DFT results

crystal  space group  system  theory  remark  result  lab value
niobium diselenide  P63/mmc  -  r²SCAN+D3(BJ)  -  cell volume per atom 21.7 Å^3/atom  NbSe2 (P-6m2): volume = 21.56 Å³/atom (diffraction)
CdSn2S3  Cmmm  Amm2 ordering  r2SCAN  -  formation enthalpy -0.50 eV/atom  -
Cd2PbS3  P3m1  -  r2SCAN  -  cell volume per atom 28.4 Å^3/atom  -
lead(II) selenide  Cmcm  in the PbS lattice  r²SCAN+rVV10  -  mean nearest-neighbour (NN) spacing 2.812 Å; Se-site bond length averaged over the 5 nearest neighbours 2.943 Å  -
LiRu5Hf4  P4/mmm  in the Hf4Ru5Zn lattice  MACE-MPA-0 (machine-learned potential)  -  elastic tensor component C44 60.46 GPa; Voigt-Reuss-Hill Poisson ratio ν_VRH 0.277; longitudinal acoustic velocity (polycrystalline average) 4.532 km/s; aggregate shear-wave velocity V_S 2.517 km/s; elastic-constant Debye temperature T_D 328.4 K  -
AuAg3O6  P1  -  vdW-DF2  -  calculated E_g^dir 0.340 eV  -
AlYSc2N4  Cm  -  PBEsol  without LO-TO splitting  top zone-centre optical mode 643 cm-1  -
AlGaInP3  P3m1  -  PET-MAD-S 1.6 (machine-learned potential)  -  minimum optical phonon frequency ω_min at the Γ point (imaginary modes negative) 61.47 cm-1  -
Pd3TeSe5  R3  in the Pt3TeSe5 lattice  LAK  -  calculated band-gap energy 0.00 eV  -
Pb3CdSe4  P4/mmm  +2% biaxial strain in the (100) plane, other dimensions held  r2SCAN  -  calculated E_g^dir 0.719 eV  -
CuRhSc2  Fm-3m  -  PBEsol  -  elastic tensor component C44 51.94 GPa; Voigt-Reuss-Hill Poisson ratio ν_VRH 0.341; longitudinal acoustic velocity (polycrystalline average) 5.298 km/s; aggregate shear-wave velocity V_S 2.604 km/s; elastic-constant Debye temperature T_D 342.8 K  -
AgAlGeS4  I-4  -  mBJ  -  optical transition energy (median) 7.218 eV  -
Pd9MoTa2  P4/mmm  under biaxial strain of +1.2% in the (001) plane  MACE-MPA-0 (machine-learned potential)  -  elastic strain energy 3.822 meV atom⁻¹; average of the two in-plane principal stresses (tension taken as positive) 3.171 GPa  -
Al4IrNiLu2  Amm2  under biaxial strain of +1.5% in the (010) plane  MACE-MPA-0 (machine-learned potential)  -  elastic strain energy 3.143 meV atom⁻¹; average of the two in-plane principal stresses (tension taken as positive) 1.848 GPa  -
NbTiS  P4/nmm  -  GFN1-xTB (tight binding)  doubtful: it relaxed to a cell whose proportions differ from the given one's by over 8%; without LO-TO splitting  top zone-centre optical mode 350 cm-1  -
Ag4Y4Se3STe4  Pm  -  PBEsol  -  hole effective mass m_h* harmonically averaged over directions 0.727 m₀  -